{"compound": "trigonal HfTi₅C₃", "space_group": "P31m, #157", "method": "DFT (r2SCAN)", "density [g/cc]": 6.049, "average nearest-neighbour interatomic distance [angstrom]": 2.119, "a-axis length [angstrom]": 5.365, "lattice constant c [angstrom]": 4.998, "average nearest-neighbor distance at the 3-coordinate Hf site [angstrom]": 2.225}
{"compound": "SrPd5", "space_group": "P6/mmm", "method": "DFT (r2SCAN)", "density [g/cc]": 9.242, "average nearest-neighbour interatomic distance [angstrom]": 2.765, "a-axis length [angstrom]": 5.413, "lattice constant c [angstrom]": 4.388, "average nearest-neighbor distance around Pd (CN = 6) [angstrom]": 2.696, "lab value": "density = 9.266 g/cm³ (Cu5Ca type), a = 5.383, c = 4.392 Å (diffraction)"}
{"compound": "InGa4Sb2As3", "space_group": "R3m", "method": "DFT (r2SCAN)", "density [g/cc]": 5.430, "average nearest-neighbour interatomic distance [angstrom]": 2.532, "a-axis length [angstrom]": 4.199, "lattice constant c [angstrom]": 51.79, "average nearest-neighbor distance at the 4-coordinate Sb site [angstrom]": 2.662}
{"compound": "trigonal In₂GaAl₃As₆", "space_group": "P3m1, #156", "method": "DFT (r2SCAN)", "density [g/cc]": 4.658, "average nearest-neighbour interatomic distance [angstrom]": 2.486, "a-axis length [angstrom]": 4.100, "lattice constant c [angstrom]": 20.32, "average nearest-neighbor distance at the 4-coordinate As site [angstrom]": 2.522}